Calculated properties

compound  symmetry  system  theory  remark  result  experiment
AlScLa2O6  I4/m, #87  -  GGA-PBEsol  -  lowest optical phonon frequency at Γ (imaginary shown as negative) -100.5 cm⁻¹; average electronic part of the relative permittivity 5.042; orientationally averaged refractive index in the long-wavelength limit 2.245; birefringence Δn (ne − no) 0.098  -
SrEuAl8  Cmmm  -1.5% biaxial strain in the (001) plane  GGA-PBE  -  a 6.131 Å; b-axis length 11.06 Å; length of lattice vector c 6.301 Å; mass density 3.539 g/cm3; average nearest-neighbor distance 2.744 Å; minimum first-shell distance around Eu 3.319 Å  -
NbWS3Se  P3m1, #156  -  optB88-vdW  without LO-TO splitting  top zone-centre optical mode 408 cm⁻¹  -
NiO  Fm-3m  at 5 GPa  GGA-PBE  doubtful  density of states within about 0.2 eV of the Fermi energy 0.925 states/eV per atom; average electron speed at the Fermi level 4.158 10⁵ m/s  -
L12-ordered PtFe3  -  -  r²SCAN  without LO-TO splitting  top zone-centre optical mode 274 cm⁻¹  -
Ge5Sn7  P3m1  -  PET-OMAD-S (machine-learned potential)  without LO-TO splitting  top zone-centre optical mode 242 cm⁻¹  -
Ga2Ge2O7  Fd-3m, #227  -  GGA-PBE  -  elastic tensor component C44 14.35 GPa; ν (Hill average) 0.385  -
SnAg4SrO4  C2, #5  -  GGA-PBE  -  formation energy per atom -0.89 eV atom⁻¹  -
wurtzite indium antimonide  -  -  LDA  -  atomic volume 33.7 Å3/atom  InSb (F-43m): volume 33.85 Å³/atom (diffraction)
Y2Tl2S3O  Pm, #6  -  GGA-PBE  -  computed direct band gap 1.900 eV  -
Ga3NiY  Cmmm, #65  -  GGA-PBEsol  -  mass density 6.748 g/cm3; average nearest-neighbor distance 2.515 Å; a 4.069 Å; b-axis length 23.11 Å; length of lattice vector c 3.734 Å; average of the 3 shortest interatomic distances from the Ga site 2.453 Å  -
Nb3MoCo12  P4/mmm  +1% biaxial strain in the (001) plane  GGA-PBE  -  a 7.311 Å; length of lattice vector c 3.582 Å; mass density 9.383 g/cm3; average nearest-neighbor distance 2.543 Å; minimum first-shell distance around Mo 2.529 Å; maximum first-shell Mo–neighbour separation r_max 2.550 Å  -
Cu  Fm-3m  -  LDA  doubtful  G_Hill 65.04 GPa; Hill-averaged Young's modulus 175.8 GPa; elastic tensor component C11 242.6 GPa; elastic tensor component C12 175.6 GPa; elastic tensor component C44 101.2 GPa; ν (Hill average) 0.352  shear modulus 44.1 GPa (291 K), Young's modulus 123 GPa (approximate value), C11 169.1 GPa (295 K, reviewed average of published adiabatic measurements), C12 121.4 GPa (A1, single crystal, 298 K, adiabatic), C44 75 GPa (single crystal, 300 K), Poisson's ratio 0.326
FeBi2AlO6  R3, #146  -  GGA-PBE  -  atomic volume 12.4 Å3/atom  -
Ni3KCs2F9  P63/mmc, #194  -  r²SCAN  -  magnetic moment per atom 0.00 μB per atom  -
PdCrO2  C2/m  -2.25% biaxial strain in the (010) plane, other dimensions held  MACE-MPA-0 (machine-learned potential)  -  E(ε) − E(0) 15.39 meV atom⁻¹; mean biaxial stress (tension positive) -9.807 GPa  -
CdAsTe3  C2/m, #12  -  PBE+D3(BJ)  -  a 7.010 Å; b-axis length 12.19 Å; length of lattice vector c 7.542 Å; mass density 6.165 g/cm3; average nearest-neighbor distance 2.648 Å; lattice angle β of the conventional cell 107.6 deg  -
ordered LaGa0.5Al0.5Se3  C2/m, #12  -  LDA  -  mass density 6.015 g/cm3; average nearest-neighbor distance 2.560 Å; a 11.38 Å; b-axis length 6.793 Å; length of lattice vector c 7.200 Å; lattice angle β of the conventional cell 122.7 deg  -
nickel  Im-3m, #229  -  SCAN  -  density of states within about 0.2 eV of the Fermi energy 1.014 states/eV per atom; average electron speed at the Fermi level 4.178 10⁵ m/s; spin polarisation of the electronic states near the Fermi level -68.64 %; largest local spin magnetic moment μ_spin 0.626 Bohr magnetons; energy relative to fcc 126.6 meV atom⁻¹  Ni (Fm-3m): ordered moment 0.62 μB (for Ni, neutron scattering)
ordered Sn0.5Ge0.5STe0.5Se0.5  -  nanosheet, +3% uniaxial strain in its plane, at right angles to a shortest lattice vector, other dimensions held  GGA-PBE  -  average nearest-neighbor distance 2.588 Å; distance between the outermost atomic planes 3.899 Å; minimum first-shell distance around Te 2.849 Å; maximum first-shell Te–neighbour separation r_max 2.973 Å  -
FeTiO3  R3c, #161  +1.5% biaxial strain in the (0001) plane  GGA-PBEsol  -  a 5.114 Å; length of lattice vector c 13.58 Å; mass density 4.916 g/cm3; average nearest-neighbor distance 1.929 Å; minimum first-shell distance around Fe 2.032 Å; maximum first-shell Fe–neighbour separation r_max 2.137 Å  unstrained FeTiO3 (R3c): a = 5.123, c = 13.76 Å (powder diffraction); unstrained FeTiO3 (wangdaodeite (LiNbO3 type), R3c): density 4.9 g/cm³
MgGeCS  Pmm2, #25  -  GGA-PBEsol  -  bulk elastic modulus 94 GPa  -
α-lithium oxide  -  +1.6% biaxial strain in the (111) plane, other dimensions held  GGA-PBE  -  E(ε) − E(0) 2.499 meV atom⁻¹; mean biaxial stress (tension positive) 2.902 GPa  -
ordered In0.75Ga0.125Al0.125N  P3m1, #156  -4.5% uniaxial strain along [0001]  GGA-PBEsol  -  a 6.956 Å; length of lattice vector c 5.318 Å; mass density 6.689 g/cm3; average nearest-neighbor distance 1.991 Å; minimum first-shell distance around In 2.110 Å; maximum first-shell In–neighbour separation r_max 2.165 Å  -